Computed values

At the r2SCAN+rVV10 level, C7H8O5 (C2/c) shows a calculated least direct gap of 4.03 eV.
According to HSE, monoclinic strontium silver bismuth selenide (SrAgBiSe3) (#11) has a calculated least direct gap of 1.66 eV, a calculated band gap with spin-orbit coupling of 0.95 eV and a calculated least direct gap with spin-orbit coupling of 1.03 eV.
At the HSE level, orthorhombic cadmium palladium platinum oxide (CdPdPt2O6) (#65) shows a calculated least direct gap of 2.02 eV, a calculated band gap with spin-orbit coupling of 2.03 eV and a calculated least direct gap with spin-orbit coupling of 2.03 eV.
According to HSE, orthorhombic sodium calcium vanadium fluoride (NaCa2VF8) (#65) has a calculated least direct gap of 3.63 eV.
According to HSE, triclinic yttrium zirconium oxide (Y4Zr3O12) (#1) has a calculated least direct gap of 6.03 eV and a calculated band gap with spin-orbit coupling of 5.93 eV.
According to HSE, tetragonal calcium manganese oxide (Ca2MnO3) (#139) has a calculated least direct gap of 4.45 eV.
According to HSE, orthorhombic radium iron nitride (RaFeN3) (#63) has a calculated least direct gap of 1.84 eV and a calculated band gap with spin-orbit coupling of 1.80 eV.
At the r2SCAN+U+rVV10 level, trigonal rubidium bismuth nickel bromide (RbBiNiBr6) (#149) shows a calculated least direct gap of 2.70 eV and a calculated band gap with spin-orbit coupling of 2.48 eV.
According to HSE, tetragonal sodium mercury fluoride (Na5HgF8) (#82) has a calculated least direct gap of 1.76 eV and a calculated band gap with spin-orbit coupling of 1.72 eV.
At the r2SCAN+U level, monoclinic magnesium chromium oxide (Mg2CrO4) (#15) shows a calculated least direct gap of 0.80 eV.
According to HSE, trigonal calcium zinc antimonide (CaZn2Sb2) (#164) has a calculated least direct gap of 0.51 eV, a calculated band gap with spin-orbit coupling of 0.26 eV and a calculated least direct gap with spin-orbit coupling of 0.26 eV. Measurements on it find a band gap of 0.26 eV (polycrystal, thermal gap from the Seebeck maximum).
At the r²SCAN level, tetragonal ordered Li2Te0.5S0.5 (#123) shows a calculated least direct gap of 2.76 eV and a calculated band gap with spin-orbit coupling of 2.55 eV.
According to HSE, orthorhombic actinium scandium oxide (AcScO3) (#74) has a calculated least direct gap of 5.72 eV, a calculated band gap with spin-orbit coupling of 5.67 eV and a calculated least direct gap with spin-orbit coupling of 5.67 eV.
At the r²SCAN level, monoclinic lithium promethium iridium oxide (LiPm2IrO6) (#14) (remark: 4f levels left out) shows a calculated least direct gap of 0.33 eV and a calculated band gap with spin-orbit coupling of 0.36 eV.
According to HSE, triclinic Na4ZnP6O18·6H2O (#2) has a calculated least direct gap of 7.15 eV and a calculated band gap with spin-orbit coupling of 7.15 eV.
According to HSE, orthorhombic copper magnesium tin telluride (Cu2MgSnTe4) (#31) has a calculated least direct gap of 1.03 eV, a calculated band gap with spin-orbit coupling of 0.77 eV and a calculated least direct gap with spin-orbit coupling of 0.80 eV.
According to HSE, monoclinic cerium iron chloride (CeFe2Cl8) (#12) has a calculated least direct gap of 0.50 eV.
At the HSE level, BaCaZnF6 (Imma) shows a calculated least direct gap of 7.16 eV and a calculated band gap with spin-orbit coupling of 7.14 eV.
At the r2SCAN+rVV10 level, monoclinic calcium silver scandium telluride (CaAgScTe3) (#11) shows a calculated least direct gap of 0.64 eV and a calculated band gap with spin-orbit coupling of 0.37 eV.
At the HSE level, AuGeP (C2) shows a calculated least direct gap of 1.15 eV, a calculated band gap with spin-orbit coupling of 0.59 eV and a calculated least direct gap with spin-orbit coupling of 1.04 eV.
At the HSE level, Na2YReN4 (I212121) shows a calculated least direct gap of 2.56 eV, a calculated band gap with spin-orbit coupling of 2.54 eV and a calculated least direct gap with spin-orbit coupling of 2.56 eV.
According to HSE, rhombohedral barium cadmium bromide (BaCd3Br8) (#166) has a calculated least direct gap of 3.77 eV and a calculated band gap with spin-orbit coupling of 3.65 eV.
At the GW (G0W0@r2SCAN) level, rhombohedral strontium scandium oxide (Sr3Sc4O9) (#146) shows a calculated least direct gap of 5.59 eV, a quasiparticle weight at valence top of 0.76, a quasiparticle weight at conduction bottom of 0.83, a calculated band gap with spin-orbit coupling of 5.55 eV and a calculated least direct gap with spin-orbit coupling of 5.59 eV.
At the HSE level, monoclinic thallium terbium bismuth selenide (Tl3Tb2BiSe6) (#12) (remark: 4f levels left out) shows a calculated least direct gap of 2.02 eV.
At the HSE level, Na4Al3Ge3O12I (P-43n) shows a calculated least direct gap of 4.84 eV, a calculated band gap with spin-orbit coupling of 4.56 eV and a calculated least direct gap with spin-orbit coupling of 4.56 eV.
According to r2SCAN+U, trigonal thallium cadmium molybdenum fluoride (TlCdMoF6) (#163) has a calculated least direct gap of 3.45 eV and a calculated band gap with spin-orbit coupling of 3.18 eV.
At the HSE level, rhombohedral KAgB2Cl8 (#148) shows a calculated least direct gap of 5.90 eV and a calculated band gap with spin-orbit coupling of 5.65 eV.
According to HSE, orthorhombic C5H9FN2O3 (#19) has a calculated least direct gap of 6.31 eV and a calculated band gap with spin-orbit coupling of 6.31 eV.
According to r²SCAN, orthorhombic potassium germyl (#62) has a calculated least direct gap of 3.34 eV.
At the r2SCAN+U level, tetragonal manganese orthovanadate (#82) shows a calculated least direct gap of 1.91 eV.
At the HSE level, tetragonal potassium strontium cerium fluoride (K2SrCeF8) (#119) shows a calculated least direct gap of 4.77 eV, a calculated band gap with spin-orbit coupling of 4.60 eV and a calculated least direct gap with spin-orbit coupling of 4.62 eV.
According to HSE, rhombohedral potassium thallium strontium chloride (KTlSr2Cl6) (#146) has a calculated least direct gap of 5.47 eV, a calculated band gap with spin-orbit coupling of 5.20 eV and a calculated least direct gap with spin-orbit coupling of 5.20 eV.